Simulation summary

rev-vdW-DF2 predicts that In2TeSe (space group P63mc) (remark: without LO-TO splitting) has a highest zone-center phonon frequency of 204 cm-1. PBEsol gives hcp elemental magnesium (space group P63/mmc) (-3.6% biaxial strain parallel to (11-20)) (remark: without LO-TO splitting) a highest zone-center phonon frequency of 281 cm-1. In the lab, unstrained Mg (hcp, P63/mmc) shows a highest zone-centre phonon of 7.23 THz (290 K, Γ3+ mode, from force-constant fit to measured phonon data). EAM (force field) predicts that Au3Cu (space group Pm-3m) (+2% uniaxial strain along [001], other dimensions held) (remark: without LO-TO splitting) has a highest zone-center phonon frequency of 148 cm-1. PET-OMat-S (machine-learned potential) gives Ni4NbGe3 (space group Pm) (remark: without LO-TO splitting) a highest zone-center phonon frequency of 277 cm-1. PBEsol predicts that gallium mononitride (+1.5% biaxial strain parallel to (11-20)) (remark: without LO-TO splitting) has a highest zone-center phonon frequency of 658 cm-1. In the lab, unstrained GaN (P63mc) shows a highest zone-centre phonon of 692 cm⁻¹ (300 K, inelastic x-ray scattering). SevenNet-l3i5 (machine-learned potential) predicts that CoCuAl2 (space group P4/mmm) (under 4 GPa) (remark: doubtful: it relaxed to a cell whose proportions differ from the given one's by over 8%; without LO-TO splitting) has a highest zone-center phonon frequency of 339 cm-1. MACE-MPA-0 (machine-learned potential) gives Ga3AlAs4 (space group Amm2) (+6.75% shear strain between [100] and [010]) (remark: without LO-TO splitting) a highest zone-center phonon frequency of 333 cm-1. PET-OMat-S (machine-learned potential) gives Pd3NiGe2Si2 (space group Pm) (remark: without LO-TO splitting) a highest zone-center phonon frequency of 369 cm-1. CHGNet 0.3.0 (machine-learned potential) gives Cd3S2Te (space group P3m1) (-3% biaxial strain parallel to (0001)) (remark: without LO-TO splitting) a highest zone-center phonon frequency of 227 cm-1. PET-OMAD-S (machine-learned potential) predicts that SnZrGe2 (space group P3m1) (remark: without LO-TO splitting) has a highest zone-center phonon frequency of 214 cm-1. LDA gives PbZrO2Se (space group P4/mmm) (remark: without LO-TO splitting) a highest zone-center phonon frequency of 434 cm-1. PET-OMat-S (machine-learned potential) predicts that TaSi4C5 (space group Cm) (remark: without LO-TO splitting) has a highest zone-center phonon frequency of 838 cm-1.